| formula | symmetry | system | measured | method | computed E_g [eV] |
|---|---|---|---|---|---|
| AuAg2Sn4 | C2/m | +3% biaxial strain in the (001) plane | - | GAM | 0.00 |
| trigonal Zr27O49 | P3m1, No. 156 | +1.6% biaxial strain parallel to (11-20) | - | HSE12 | 0.43 |
| MgAl10O16 | R3m | -0.8% uniaxial strain along [1-100] | - | LMBJ | 6.81 |
| triclinic C30H36Br2N2O4 | P-1, No. 2 | pressurized to 1 GPa | - | HISS | 2.46 |
| monoclinic YScC3N6 | Cm, No. 8 | - | - | HSE06 hybrid DFT | 3.24 |
| cubic Sc5AgS8 | F-43m, No. 216 | - | - | revPBE0 | 3.20 |
| Ti4AuAl3 | P4/mmm | - | - | HSE06 hybrid DFT | 0.00 |
| rock salt SrO | - | +2% biaxial strain parallel to (110) | unstrained SrO (Fm-3m): band gap = 5.7 eV | DD-r2SCANH | 5.81 |